{"compound": "trigonal BaSi2", "space_group": "P-3m1", "method": "LDA", "remark": "without LO-TO splitting", "highest-frequency Γ mode without LO–TO splitting [1/cm]": 422, "lab value": "BaSi2 (orthorhombic, Pnma): highest zone-centre phonon 486 cm⁻¹ (film, Raman microscopy)"}
{"compound": "Re2CoGa", "space_group": "F-43m", "system": "on the lattice of Mn2CoGa", "method": "PBEsol", "remark": "without LO-TO splitting", "highest-frequency Γ mode without LO–TO splitting [1/cm]": 291}
{"compound": "cubic Ir3CaB", "space_group": "Pm-3m", "method": "r2SCAN", "remark": "doubtful; without LO-TO splitting", "highest-frequency Γ mode without LO–TO splitting [1/cm]": 584}
{"compound": "trigonal CdPb2S2Se", "space_group": "P-3m1", "method": "r2SCAN", "remark": "without LO-TO splitting", "highest-frequency Γ mode without LO–TO splitting [1/cm]": 245}
{"compound": "rhombohedral Sc2GeS4", "space_group": "R-3m", "method": "rVV10", "remark": "without LO-TO splitting", "highest-frequency Γ mode without LO–TO splitting [1/cm]": 347}
{"compound": "tetragonal GaYLi2Te4", "space_group": "I-4", "method": "PBEsol", "remark": "without LO-TO splitting", "highest-frequency Γ mode without LO–TO splitting [1/cm]": 318}
{"compound": "monoclinic Ac3H3I2ClBr3", "space_group": "Cm", "method": "rVV10", "remark": "without LO-TO splitting", "highest-frequency Γ mode without LO–TO splitting [1/cm]": 1016}
{"compound": "AlB2-type NbB2", "space_group": "P6/mmm", "method": "PET-OMat-S (machine-learned potential)", "remark": "without LO-TO splitting", "highest-frequency Γ mode without LO–TO splitting [1/cm]": 767}
{"compound": "beta-Si3N4", "space_group": "P63/m", "system": "+0.5% biaxial strain in the (0001) plane", "method": "r2SCAN", "remark": "without LO-TO splitting", "highest-frequency Γ mode without LO–TO splitting [1/cm]": 1060, "lab value": "unstrained Si3N4 (beta, P63/m): highest zone-centre phonon 1045 cm⁻¹ (ceramic, 300 K, micro-Raman)"}
{"compound": "orthorhombic ordered In0.8Al0.2N", "space_group": "Imm2", "system": "+1.2% uniaxial deformation along [010]", "method": "r2SCAN", "remark": "without LO-TO splitting", "highest-frequency Γ mode without LO–TO splitting [1/cm]": 674}
{"compound": "rhombohedral CrTa4", "space_group": "R-3m", "method": "HSE03", "remark": "without LO-TO splitting", "highest-frequency Γ mode without LO–TO splitting [1/cm]": 254}
{"compound": "monoclinic ordered Cd0.4Hg0.6S0.2Te0.8", "space_group": "Cm", "system": "-1.6% uniaxial deformation along [010]", "method": "N12", "remark": "without LO-TO splitting", "highest-frequency Γ mode without LO–TO splitting [1/cm]": 249}
{"compound": "Ag2CdSnTe4", "space_group": "I-42m", "method": "r2SCAN", "remark": "without LO-TO splitting", "highest-frequency Γ mode without LO–TO splitting [1/cm]": 182}
{"compound": "tetragonal Al2NiFe", "space_group": "P4/mmm", "system": "constrained to the FePdAl2 lattice", "method": "MACE-MPA-0 (machine-learned potential)", "remark": "without LO-TO splitting", "highest-frequency Γ mode without LO–TO splitting [1/cm]": 233}
{"compound": "K2S2O5", "space_group": "P21/m", "system": "-1.5% biaxial strain in the (001) plane", "method": "r2SCAN", "remark": "without LO-TO splitting", "highest-frequency Γ mode without LO–TO splitting [1/cm]": 1184}
{"compound": "monoclinic PbSnGe3Si3", "space_group": "Pm", "system": "ε_biax = +0.8% in the (001) plane", "method": "PBEsol", "remark": "without LO-TO splitting", "highest-frequency Γ mode without LO–TO splitting [1/cm]": 349}